Compound; Symmetry; Theory; Cell volume per atom [Å3/atom]; experiment
K2NiF4-type Ba2RuO4; I4/mmm; PBE; 15.6; -
LuNbO4; I41/amd; PET-OMAD-S (machine-learned potential); 14.1; -
HfZrO4; Pc; PBEsol; 11.1; -
CrNbO₄; No. 119; MACE-MPA-0 (machine-learned potential); 12.6; -
Pb₂HfSnO₆; No. 25; MACE-MPA-0 (machine-learned potential); 14.4; -
ordered Ge₀.₅Si₀.₅O₂; No. 14; r2SCAN+D3(BJ)-ATM; 8.5; -
MoReS₄; No. 8; PBE+D3(BJ); 17.0; -
TiAl3-type NbGa₃; -; PET-OMAD-S (machine-learned potential); 15.5; volume 15.65 Å³/atom (293 K, diffraction)
ordered InSb₀.₁P₀.₃As₀.₆; No. 1; PET-MAD-S 1.6 (machine-learned potential); 28.2; -
ordered Sn₀.₆₂₅Si₀.₂₅Ge₀.₁₂₅; No. 121; PBEsol; 29.2; -
Mo; No. 166; PBE; 15.8; Mo (Im-3m): volume 15.57 Å³/atom (diffraction)
Sc3In5BAl3N12; P31m; LDA; 12.6; -
IrCoAl₂; No. 225; r2SCAN; 12.5; -
CdAsP; No. 24; MS2; 23.4; -
Mo₆AlPt; No. 200; LDA; 14.9; -
TiSi; No. 225; SevenNet-0 (machine-learned potential); 16.6; -